Task: estimate the r2SCAN meta-GGA result for In₂OSc₆ (Fm-3m, #225).
Answer: volume 20.1 Å³ per atom

Q: What does r2SCAN meta-GGA give for inverse spinel MgGa2O4 (Imma)?
A: The bulk modulus is 197 GPa.
In experiments on MgGa2O4 (spinel, Fd-3m), the bulk modulus is 192 GPa (single crystal, 298 K, derived from measured elastic stiffnesses).

Q: What does HSE06 hybrid DFT give for Mg₂S₄SeZn₃ (I-4m2, #119)?
A: The theoretical least direct gap is 3.53 eV.

Q: What does r2SCAN meta-GGA give for ABW-type CsFeO₄Si?
A: The formation energy is -2.39 eV per atom.

Task: estimate the the Boltzmann equation for a metal (on r²SCAN's electron-phonon coupling, with PBEsol's spin-orbit correction) result for N₄Ti₄W (I4/m, #87).
Answer: mean free path of electrons at 300 K in r2SCAN, with any correction for spin-orbit coupling 6.5 nm, phonon-limited resistivity at 300 K in r2SCAN, with any correction for spin-orbit coupling 27.63 μΩ cm, resistivity at 300 K of a square wire 8 nm wide in r2SCAN, with any correction for spin-orbit coupling 36.0 μΩ cm, Drude lifetime of the electrons at 300 K in r2SCAN, with any correction for spin-orbit coupling 11.9 fs, ratio of the highest to the lowest resistivity by direction 2.19 and phonon-limited resistivity at 300 K along the best direction 22.63 μΩ cm

Task: estimate the derived from the Bethe-Salpeter equation (on r²SCAN's bands, from G0W0's gap), with any spin-orbit correction result for Na₂Ti₆O₁₃ (disodium hexatitanate) (C2/m, #12).
Answer: photon energy of the first bright exciton, with its try's spin-orbit shift 4.01 eV

Task: estimate the r2SCAN meta-GGA result for GeLi₂Te₄Tl₂ (Fmm2, #42).
Answer: electronic permittivity by r2SCAN 10.02

Task: estimate the r²SCAN+rVV10 result for a (100)-oriented N₃VZn₂ surface (Cmc2₁, #36).
Answer: surface energy 1.37 J/m²

Q: What does r2SCAN meta-GGA give for N₄Sc₃Ta (Cmmm, #65)?
A: The volume is 11.0 Å³ per atom.

Q: What does r2SCAN meta-GGA give for S₃Sc₄ (Cmmm, #65)?
A: The width of the hyperbolic range of photon energy is 0.00 eV, the chroma C* is 11, the lightness L* is 80.2, the redness a* is 0.00, the yellowness b* is 11 and the least plasma energy over polarisations is 2.56 eV.

Q: What does r²SCAN+U give for Ni2Te3O8 (C2/c)?
A: The density is 5.64 g/cm³ and the energy above competing phases is -19 meV/atom.

Task: estimate the HSE06 with spin-orbit coupling result for ScTe₂ (Immm, #71).
Answer: theoretical band gap 0.00 eV

Task: estimate the r2SCAN meta-GGA result for AsFeTa (Pnma, #62).
Answer: theoretical band gap 0.00 eV

Task: estimate the DFT (PBEsol) result for As₄Ba₃Pd₄ (C2/m, #12).
Answer: resistivity at 300 K 116.9 μΩ cm

Q: What does r2SCAN meta-GGA give for OPbZr₃ (Cmcm, #63)?
A: The net magnetic moment is 0.00 μB per atom.

Q: What does r²SCAN+rVV10 give for Ba₃Lu₄O₉ (R3, #146)?
A: The density is 8.16 g/cm³, the energy above competing phases is -7 meV/atom and the cohesive energy is 6.72 eV/atom.

Q: What does Meep, on PBEsol give for B₂La₅N₄O₂ (C2/m, #12) (gap: HSE06, wavelength: 248, period: 100, width: 30, height: 150)?
A: The wire-grid extinction ratio at 248 nm is 27.9 dB and the wire-grid transmittance at 248 nm is 47 %.

Q: What does HSE06 hybrid DFT give for defect chalcopyrite zinc gallium telluride (I-4, #82)?
A: The net magnetic moment is 0.00 μB per atom.

Task: estimate the r2SCAN meta-GGA result for NaBiTe2 (R-3m).
Answer: bulk modulus 30 GPa

Task: estimate the r²SCAN+rVV10 result for AlInMnS₄ (I-4, #82).
Answer: density 3.39 g/cm³, energy above competing phases 42 meV/atom and cohesive energy 4.20 eV/atom

Task: estimate the HSE06 hybrid DFT result for LiNb₃O₈ (lithium triniobate) (P2₁/c, #14).
Answer: theoretical band gap 4.73 eV
In experiments on it, the band gap is 3.71 eV (powder, diffuse reflectance).

Q: What does r²SCAN+rVV10 give for Co3Ni13 (Amm2)?
A: The ratio of the second-greatest to the greatest of the three principal plasma energies is 0.95, the share of sunlight that a flat surface absorbs is 27 %, the plasmonic quality −ε1/ε2 at 800 nm is 0.45, the reflectance at 800 nm is 71 % and the contrast of the reflectance between polarisations at 800 nm is 2 points.

Q: What does r²SCAN+rVV10 give for a (103)-oriented LuN₂W surface (Pnma, #62)?
A: The work function is 4.05 eV.

Q: What does Eliashberg theory (on r²SCAN's linear response, with PBEsol's spin-orbit correction) give for Bi₂Hf₆Ni (P-62m, #189)?
A: The Sommerfeld coefficient γ in r2SCAN, with any correction for spin-orbit coupling is 17.07 mJ/(mol K²), the superconducting temperature by anisotropic Eliashberg theory in r2SCAN, with any correction for spin-orbit coupling is 0.2 K, the electron-phonon coupling λ is 0.38, the superconducting temperature by isotropic Eliashberg theory is 0.1 K, the London penetration depth without defects in r2SCAN, with any correction for spin-orbit coupling is 72 nm and the coherence length without defects is 2532.5 nm.

Task: estimate the r²SCAN+rVV10 result for a (151)-oriented BNbTa surface (Cmcm, #63).
Answer: work function 3.82 eV

Q: What does r²SCAN+rVV10 give for CdCl₆Mn₂ (P-31m, #162)?
A: The density is 3.45 g/cm³, the energy above competing phases is 5 meV/atom and the cohesive energy is 3.36 eV/atom.

Task: estimate the r2SCAN meta-GGA result for MoPZr (P4/nmm, #129).
Answer: density 6.82 g/cm³, energy above competing phases 329 meV/atom, cohesive energy 5.65 eV/atom and states at Fermi level 0.48 per eV per atom

Task: estimate the HSE06 hybrid DFT result for Al₄BaO₇ (C2/c, #15).
Answer: formation energy -3.17 eV per atom

Task: estimate the r²SCAN+rVV10 result for Ag₂Au₃Ba₃ (Cmcm, #63).
Answer: net magnetic moment 0.00 μB per atom

Task: estimate the r²SCANh, of the electrons alone, at long wavelengths result for tetragonal dizinc titanate.
Answer: birefringence 0.007 and refractive index 2.123
As measured, Zn2TiO4 (Fd-3m) has a refractive index of 2.17 (at 589 nm).

Task: estimate the DFT (PBEsol) result for GeNY₃ (P4/mbm, #127).
Answer: formation energy -1.13 eV per atom

Q: What does r²SCAN+rVV10 give for NdBO₃ (neodymium borate) (Pnma, #62)?
A: The volume is 11.6 Å³ per atom.
When NdBO3 (Pnma) is measured, the volume is 11.73 Å³/atom (diffraction).